Calculated properties

A neutral Ag vacancy in NaAgV2O4F4 (P2/c) (48-atom cell, from the pure elements) was studied in DFT-HSE06 (remark: doubtful: it includes the strain energy of another functional's geometry), where its formation energy equals 1.9 eV.

Hf2ZrS3Se3 (R3, no. 146) was studied in GLLB-SC, where its electron effective mass equals 0.61 m_e.

Ag_Cu in stannite-type copper zinc germanium sulfide (1 of 8 replaced) was studied in DFT-r2SCAN, where its lattice constant a equals 5.301 Å, its lattice constant c equals 10.74 Å, its mean distance from the doped site to its 4 nearest neighbours equals 2.471 Å and its change in volume per atom equals 1.914 %.

TiV5Pt2 (P-4m2, no. 115) was studied in MACE-MPA-0 (machine-learned potential), where its transverse speed of sound in a polycrystal equals 2.860 km/s and its elastic Debye temperature equals 392.1 K.

In_Mg (4-fold site) in beta′-Mg9Si5 (1 of 18 replaced) was studied in DFT-PBEsol, where its density of states within about 0.4 eV of the Fermi level equals 0.224 states/eV per atom.

The (100) surface of La4HfAs5 (I4) (4.7 Å film) was studied in DFT-r2SCAN, where its work function equals 3.1 eV.

LaRhP (P63/mmc, no. 194) was studied in PET-OMat-S (machine-learned potential) (remark: without LO-TO splitting), where its highest zone-center phonon equals 311 cm-1.

Measurements on undoped Pb0.8Sn0.2S (alloy, Pnma) find a band gap of 1.22 eV (295 K, diffuse reflectance). As_S (next to 5 Pb and 1 Sn) in Pb4SnS5 (C2/m, no. 12) (1 of 15 replaced) was studied in DFT-r2SCAN, where its computed widest gap near the Fermi level equals 0.323 eV and its computed gap between filled and empty levels equals 0.000 eV.

Within DFT-r2SCAN, MnCo5 (P4/mmm, no. 123) (remark: doubtful) is found to have a magnetic moment of 2.0 μB/atom.

Within DFT-PBEsol, SnGe3STeSe2 (Pm, no. 6) is found to have a computed band gap of 0.0 eV.

Within r2SCAN+D3(BJ)-ATM, V5Si(010) surface (Cmmm, no. 65) (film thickness 6.1 Å) is found to have a work function of 5.2 eV.

Within GAM, FeCoNi3Pt3 (C2/m, no. 12) is found to have a volume of 13 Å³/atom.